Simulation summary

Q: What does r²SCAN+D4 give for L10 PtHg?
A: The mean atomic volume is 17.4 Å³/atom.
Measurements on it find a volume of 16.88 Å³/atom (diffraction).

Q: What does revPBE+D3 give for rhombohedral bismuth selenide (space group No. 166)?
A: The G_iso is 27.2 GPa, the polycrystalline Young's modulus E is 67.6 GPa, the polycrystalline Poisson's ratio ν is 0.243, the elastic stiffness constant C11 is 91.5 GPa, the elastic stiffness constant C12 is 23.5 GPa and the elastic stiffness constant C13 is 29.4 GPa.
Experiment gives Bi2Se3 (R-3m) a Young's modulus of 58.6 GPa (thin film on sapphire, approximate value).

Q: What does r²SCAN-L give for K2CuNbS4 (potassium copper niobium sulfide) (space group No. 70)?
A: The mean atomic volume is 26.1 Å³/atom.
Measurements on K2CuNbS4 (Fddd) find a volume of 26.50 Å³/atom (diffraction).

Q: What does HSE06 with spin-orbit coupling give for LuCd4O(BO3)3 (space group Cm) (on the r2SCAN structure)?
A: The computed band gap E_g is 3.73 eV.